## CoNiCu [P3m1]
GGA-PBEsol results
average DOS within approximately ±0.2 eV of the Fermi level: 1.041 states/eV per atom
⟨v_F⟩: 3.120 10⁵ m/s
spin polarization P close to the Fermi level: -67.33 %
largest on-site spin moment: 1.701 μ_B

## HfMg4N4 [P-43m]
GGA-PBE results
calculated widest gap in the density of states around E_F: 2.366 eV
calculated E_gap (HOMO-LUMO): 2.366 eV

## SnSb2Te4 [R-3m], two-dimensional structure, 1 layer
rev-vdW-DF2 results
EA: 4.44 eV

## Co4Pt2TiNiAl8 [Imm2]
vdW-DF-C09 results
calculated electronic band gap: 0.00 eV

## ordered Mg0.2Zn0.8O(100) surface [I-4], 3.6 Å film
r²SCAN results
EA: 4.74 eV
experiment: Mg0.2Zn0.8O (P63mc): electron affinity 3.7 eV (film, UPS and UV-vis Tauc gap)

## BaHgO2 [R-3m], (11-20) surface, 4.2 Å film
GGA-PBE results
EA: 1.91 eV

## TiB (titanium monoboride) [Pnma]
PET-OMat-S (machine-learned potential) results
E_form: -0.84 eV atom⁻¹
experiment: formation enthalpy -160.2 kJ/mol (orthorhombic, 298 K)

## ScTaInC [P-6m2], neutral Ta vacancy, 32-atom cell, from the pure elements
MACE-MPA-0 (machine-learned potential) results
formation enthalpy: 3.61 eV

## ordered Al0.5In0.5GaS3 [R3]
GGA-PBEsol results
electron effective mass: 0.11 mₑ

## PtCuLa4O8 [Cmmm]
GGA-PBEsol results
average distance between Pt and its 4 nearest neighbours: 2.025 Å

## LiK2As [Cmcm]
DFT-LDA results
E_form: -0.50 eV atom⁻¹

## chalcopyrite SnBeAs2
GGA-PBE results
calculated widest gap in the density of states around E_F: 0.753 eV
calculated E_gap (HOMO-LUMO): 0.753 eV

## L10-ordered GaMn(110) surface, 15.3 Å film
PET-OMat-S (machine-learned potential) results
surface energy σ: 1.30 J m⁻²

## In3P2Sb [P2], neutral P vacancy defect (VP) (site 2 of 3), 24-atom cell, from the pure elements
r²SCAN results
formation enthalpy: 2.27 eV

## HfTi2CN2 [Imm2], neutral C vacancy defect (VC), 30-atom cell, from the pure elements
PET-OMat-S (machine-learned potential) results
formation enthalpy: 1.54 eV

## Au2AgLiI8 [P-1], neutral I vacancy defect (VI) (next to 1 Au and 2 Li), 24-atom cell, from the pure elements
PET-OMat-S+D3(BJ) (machine-learned potential) results
formation enthalpy: 1.42 eV

## TaTe4 (tantalum tetratelluride) [C2/c]
GGA-PBE results
a: 9.381 Å
lattice constant b: 9.398 Å
unit cell dimension c: 6.927 Å

## M'-YTaO4 [P2/c]
GGA-PBEsol results
a: 5.103 Å
lattice constant b: 5.418 Å
unit cell dimension c: 5.284 Å
experiment: a = 5.11, c = 5.292 Å (XRD, on the paper's own axes)

## half-Heusler yttrium platinum antimonide(110) surface, 9.2 Å film
GGA-PBEsol results
WF: 3.61 eV

## AlIn2NSb2(100) surface [I-4m2], 4.1 Å film
GGA-PBEsol results
surface energy σ: 0.41 J m⁻²

## BiSbBr6 [C2]
GGA-PBE results
calculated electronic band gap: 2.28 eV

## ordered In0.5Ga0.5Se0.5Te0.5 [R3m]
r²SCAN+D3(BJ) results
a: 4.045 Å
unit cell dimension c: 25.31 Å

## PbF2 [R-3m], under -3% of biaxial strain in the (111) plane
GGA-PBEsol results
a: 4.041 Å
unit cell dimension c: 10.57 Å

## WMoO4Br4 [Pm], sheet, 1 layer
HSE06@PBE results
calculated electronic band gap: 2.20 eV